Calculated properties

Pb₆S₅Se [P3̄m1, no. 164]; DFT-PBE; formation energy: -0.56 eV/atom
ZrTa₂C₃ [C2/c, no. 15]; DFT-PBE; formation energy: -0.76 eV/atom
Pt4GeSi3 [R3m]; TPSS (remark: doubtful: it includes the strain energy of another functional's geometry); formation energy: -0.46 eV/atom
SnPb₃Se₂Te₂ [Pm, no. 6]; r²SCAN+rVV10 (remark: doubtful: it includes the strain energy of another functional's geometry); formation energy: -0.51 eV/atom
CoNiGe2 [P21]; DFT (LDA); formation energy: -0.24 eV/atom
B4 magnesia; rSCAN; formation energy: -2.95 eV/atom; vs measured: MgO (Fm-3m): formation enthalpy = -601.7 kJ/mol, or -3.118 eV/atom (298 K, Kubaschewski thermochemical tables)
AgLiTa2O6 [R3]; SevenNet-l3i5 (machine-learned potential); formation energy: -2.33 eV/atom
MgZnAl₄O₈ [F4̄3m, no. 216]; DFT-PBE (remark: doubtful: it includes the strain energy of another functional's geometry); formation energy: -2.75 eV/atom
Tm₃Ni₆Sn₅ [Immm, no. 71]; DFT-PBE; formation energy: -0.50 eV/atom
YIn₄N₅ [Immm, no. 71]; PET-OMAD-S (machine-learned potential); formation energy: -0.25 eV/atom
Hf6TaC7 [C2/m]; RPBE (remark: doubtful: it includes the strain energy of another functional's geometry); formation energy: -0.95 eV/atom
Mn5Si3-type pentaniobium trisilicide; DFT (LDA); formation energy: -0.63 eV/atom; vs measured: Nb5Si3 (I4/mcm): formation enthalpy = -516.8 kJ/mol, or -0.6695 eV/atom (powder, 298 K, direct synthesis calorimetry)
cubic PTO [Pm3̄m, no. 221]; DFT-r2SCAN; formation energy: -2.56 eV/atom; vs measured: PbTiO3 (distorted CaTiO3 type, P4mm): formation enthalpy = -286.5 kcal/mol (298 K)
InCuO [C2/c, no. 15]; RPBE (remark: doubtful: it includes the strain energy of another functional's geometry); formation energy: -0.34 eV/atom
Cd₅Hg₃S₇Se [R3m, no. 160]; revPBE+D3(BJ) (remark: doubtful: it includes the strain energy of another functional's geometry); formation energy: -0.47 eV/atom
CaF2 [P4/mmm]; SevenNet-l3i5+D3(BJ) (machine-learned potential); formation energy: -3.81 eV/atom; vs measured: CaF2 (Fm-3m): formation enthalpy = -4.19 eV/atom (298 K)
V₃NbC₃Si [Immm, no. 71]; DFT-r2SCAN; formation energy: -0.08 eV/atom
Cr₃FeSi₄ [R3, no. 146]; LAK (remark: doubtful: it includes the strain energy of another functional's geometry); formation energy: 0.02 eV/atom
Co₂Pd [P4/mmm, no. 123]; DFT-PBEsol; formation energy: 0.83 eV/atom
CaSbI [Fmmm, no. 69]; DFT-PBE; formation energy: -0.87 eV/atom
InGaAl2P3As [Amm2], Amm2 order with 100% unlike pairs; DFT (LDA) (remark: doubtful: it includes the strain energy of another functional's geometry); formation energy: -0.42 eV/atom
In₂Ga₂Se₃Te [P3m1, no. 156]; PBEsol+D3(BJ) (remark: doubtful: it includes the strain energy of another functional's geometry); formation energy: -0.38 eV/atom
NaSrV₂O₆ [P4/mmm, no. 123]; PBE+U; formation energy: -2.59 eV/atom
Zr₂NbWC₄ [C2/m, no. 12]; PET-OMat-S (machine-learned potential); formation energy: -0.61 eV/atom